Calculated properties

r2SCAN+rVV10 gives Ba4SnSiO8 (Pm, No. 6) an electron band mass of 0.57 m_e.

r2SCAN meta-GGA predicts that CaLa3Al8 (P3m1) has a mass density of 4.193 g cm⁻³, a mean NN distance of 2.991 angstrom, a lattice parameter along the a axis of 5.736 angstrom, a cell length c of 9.348 angstrom and an average of the 16 shortest interatomic distances from the Ca site of 3.393 angstrom.

DFT (PBEsol) predicts that Cs2RbKF4 (P2/m) has an electron band mass of 0.44 m_e.

HSE06 hybrid DFT predicts that Cs4Na4PoTe3 (I4mm, No. 107) has a calculated minimum direct band gap of 2.661 eV.

rev-vdW-DF2 gives the yttrium silicide Y2Si (R-3m, No. 166) an electronic density of states near the Fermi level (within about 0.2 eV) of 1.149 states/eV per atom and a mean Fermi velocity ⟨vF⟩ of 2.380 10⁵ m/s.

PET-OMat-S (machine-learned potential) gives TiTa2Ru (F-43m) (at 9 GPa) a lowest q = 0 optical phonon frequency ν_opt (minus sign if imaginary) of 171.8 1/cm.

DFT (PBEsol) gives the zinc gallium tin nitride ZnGa2SnN4 (Pmm2, No. 25) an E_form of -0.28 eV/atom.

DFT-LDA gives the scandium rhodium selenide ScRhSe (F-43m, No. 216) an aggregate compressional wave velocity VP of 5.184 km/s, an isotropic aggregate VS of 2.408 km/s and a Debye temperature ΘD from the average sound velocity of 310.0 K.

HISS predicts that Ge2N2O (Cmc21, No. 36) has a calculated minimum direct band gap of 5.529 eV.

PET-MAD-S 1.6 (machine-learned potential) gives CaAgCu4 (F-43m) an E_form of -0.11 eV/atom.

sX-LDA predicts that ZrSn2S5Se (P3m1) (-1.6% biaxial strain in the (0001) plane) has a calculated electronic band gap of 0.85 eV.

HSE12+SOC gives Y2NBi (P4/nmm) (remark: without LO-TO splitting) a highest phonon wavenumber at q = 0 (without LO–TO splitting) of 517 1/cm.

HSE06 hybrid DFT predicts that the zinc molybdenum oxide ZnMoO4 (P2/c, No. 13) (biaxial ε∥ = -3%, (100) plane) (remark: without LO-TO splitting) has a highest phonon wavenumber at q = 0 (without LO–TO splitting) of 924 1/cm. When unstrained ZnMoO4 (P2/c) is measured, the highest zone-centre phonon is 878 cm⁻¹ (powder, FT-Raman).

EAM (force field) predicts that Ta3Mo2 intermetallic (R-3m, No. 166) has an arithmetic mean of the Voigt and Reuss shear moduli of 87.35 GPa, a polycrystalline Young's modulus (Hill) of 230.7 GPa, a c11 of 339.0 GPa, a c12 of 160.1 GPa, a c13 of 145.8 GPa and a c33 of 348.8 GPa.

HSE12s gives SrPtAl intermetallic (P-62m, No. 189) (at the lattice parameters of CaPtAl) a calculated electronic band gap of 0.00 eV.

r2SCAN meta-GGA gives HfZr2Ag (P4/mmm) an electron-phonon resistivity at 300 K of 39.1 μΩ cm.

HSE06 hybrid DFT gives NiCu (I41/amd) (remark: doubtful: it includes the strain energy of another functional's geometry) an E_form of 0.16 eV/atom.

r2SCAN meta-GGA predicts that the barium strontium magnesium nitride Ba2SrMg6N6 (P-31m, No. 162) has a hole conductivity effective mass (directional harmonic mean) of 0.527 m_e, an ω_max(Γ) of the simulation cell of 511.4 1/cm and a mixing enthalpy with respect to P-3m1 SrMg2N2 and P-3m1 BaMg2N2 of 10.62 meV/atom.

DFT-LDA gives MgCd2HgTe4 (P-42m) an ω_max(Γ) of the simulation cell of 261.5 1/cm and a mixing enthalpy with respect to P-43m MgCd3Te4 and P-43m MgHg3Te4 of 1.706 meV/atom.

DFT (PBEsol) gives the strontium hafnium lead oxide Sr4HfPbO8 (P2/m, No. 10) an aggregate compressional wave velocity VP of 5.173 km/s, an isotropic aggregate VS of 2.812 km/s and a Debye temperature ΘD from the average sound velocity of 378.7 K.

HSEsol gives ordered Sc0.75Al0.25N (I4/mmm, No. 139) (biaxial ε∥ = -0.5%, (001) plane) a calculated minimum direct band gap of 1.305 eV.

PET-OMat-S (machine-learned potential) gives Sc2AsTe (P63/mmc, No. 194) (biaxial ε∥ = -3%, (0001) plane) a strain energy of 14.71 meV/atom and an average in-plane stress (tensile positive) of -3.483 GPa.

r2SCAN meta-GGA predicts that MgLa2 (Cmcm) (+0.5% biaxial strain in the (001) plane) has an average volume per atom of 34.2 Å^3/atom.

r2SCAN meta-GGA predicts that MgCdS2 (R3m) (+1% uniaxial strain along [0001]) has a strain energy of 0.500 meV/atom and a σ_uniaxial (tensile > 0) of 0.755 GPa.

r2SCAN+rVV10 predicts that 3R-WS2 (R3m) (at 0.5 GPa) has a calculated electronic band gap of 1.13 eV. Experiment gives WS2 (3R, R3m) at ambient pressure an optical gap of 2.07 eV.

HSE06 hybrid DFT gives CaSnAs2O8 (C2/m, No. 12) (at the lattice parameters of CaSnP2O8) a lowest q = 0 optical phonon frequency ν_opt (minus sign if imaginary) of -70.24 1/cm.

MACE-MPA-0 (machine-learned potential) predicts that MgY2SiN4 (I-42m, No. 121) has a lowest q = 0 optical phonon frequency ν_opt (minus sign if imaginary) of 138.6 1/cm.

HSE06+D3(BJ) predicts that GeSnS2Se2 (Cm, No. 8) has an average volume per atom of 21.7 Å^3/atom.

DFT-LDA predicts that GeP (R3m, No. 160) has an average volume per atom of 20.5 Å^3/atom. Experimentally, GeP (C2/m) has a volume of 20.75 Å³/atom (90 K, diffraction).

r2SCAN meta-GGA predicts that Ba3Br5Cl (Amm2, No. 38) has an avg. distance from Cl to its 4 NNs of 3.483 angstrom.

HSE06 hybrid DFT gives LiZnPO4 (I-4, No. 82) (under uniaxial strain of -1% in the [100] direction) a calculated minimum direct band gap of 7.159 eV.

BLYP gives the iridium palladium oxide IrPdO4 (Cmmm, No. 65) (biaxial ε∥ = +2.25%, (001) plane) a calculated electronic band gap of 0.00 eV.